First-principles data

| Crystal | Symmetry | System | Theory | Remark | Result | experiment |
|---|---|---|---|---|---|---|
| ordered TlAl$_{0.5}$Ga$_{0.5}$S$_{0.5}$Se$_{1.5}$ | P3m1, no. 156 | - | LDA | doubtful: it includes the strain energy of another functional's geometry | formation energy -0.4 eV per atom | - |
| TaVP2 | Imm2 | - | PBE | - | density 8.277 g/cm³; mean distance to the nearest neighbour 2.448 Å; lattice constant a 3.236 Å; lattice constant b 3.295 Å; lattice constant c 11.06 Å; mean distance from the Ta site to its 6 nearest neighbours 2.519 Å | - |
| RbLaSi$_4$ | Pmmm, no. 47 | - | PBEsol | - | volume 26 Å³ per atom | - |
| MnFePtPd | Cmmm | -2% biaxial strain in the (001) plane | PBEsol | - | theoretical band gap 0.0 eV | - |
| ordered In$_{0.5}$Ga$_{0.5}$N | P3m1, no. 156 | - | BLYP | without LO-TO splitting | highest zone-center phonon 592 cm⁻¹ | - |
| ordered Sn$_{0.75}$Si$_{0.25}$C | Amm2, no. 38 | Imm2 order | vdW-DF-cx | doubtful: it includes the strain energy of another functional's geometry | energy relative to the P-43m order 33.56 meV/atom | - |
| Cd2Bi | P-6m2 | - | MACE-MPA-0 (machine-learned potential) | - | energy relative to the P6/mmm structure -0.69 meV/atom | - |
| SrPbRu$_2$O$_6$ | I$\bar{4}$2m, no. 121 | - | SevenNet-l3i5 (machine-learned potential) | - | volume 13 Å³ per atom | - |
| Ba$_2$BiSbS$_6$ | C2/m, no. 12 | +4.5% uniaxial strain along [100], other dimensions held | PBE | - | mean distance to the nearest neighbour 2.724 Å; shortest distance from Bi to its first shell of neighbours 2.787 Å; longest distance from Bi to its first shell of neighbours 2.883 Å | - |
| SnSi$_2$Ge$_3$ | Cm, no. 8 | - | PBE | - | shear modulus (Hill average) 43.70 GPa; Young's modulus (Hill average) 105.8 GPa | - |
| TaNbAsP | Imm2 | +2.25% shear strain between [001] and [010] | rev-vdW-DF2 | doubtful | density of states within about 0.2 eV of the Fermi level 0.142 states/eV per atom | - |
| 1T-HfSe2 | P-3m1 | +0.5% biaxial strain in the (0001) plane | PBE+D3(BJ) | - | lattice constant a 3.734 Å; lattice constant c 6.054 Å; density 7.641 g/cm³; mean distance to the nearest neighbour 2.673 Å; shortest distance from Hf to its first shell of neighbours 2.673 Å; longest distance from Hf to its first shell of neighbours 2.673 Å | unstrained HfSe2 (1T, P-3m1): a = 3.76 Å (single crystal, 20 K, electron diffraction in EELS spectrometer); unstrained HfSe2 (P-3m1): density 7.46 g/cm³ |
| EuBaHfTiO$_6$ | F$\bar{4}$3m, no. 216 | -2% biaxial strain in the (001) plane | r²SCAN | - | largest spin moment on one atom 6.510 μB | - |
| PtPdSi$_2$ | P4/mmm, no. 123 | - | PET-OMat-S (machine-learned potential) | - | lowest optical phonon at the zone centre (negative if imaginary) 48.50 cm⁻¹ | - |
| Sn$_3$PtS$_7$Se | R3m, no. 160 | +0.5% uniaxial strain along [0001] | r²SCAN | doubtful | mean electronic relative permittivity 7.311; long-wavelength refractive index (mean over directions) 2.704 | - |
| ordered Sc$_2$Hf$_{0.5}$Zr$_{0.5}$O$_5$ | Amm2, no. 38 | -0.5% biaxial strain in the (001) plane | MACE-MPA-0+D3(BJ) (machine-learned potential) | - | volume 14 Å³ per atom | - |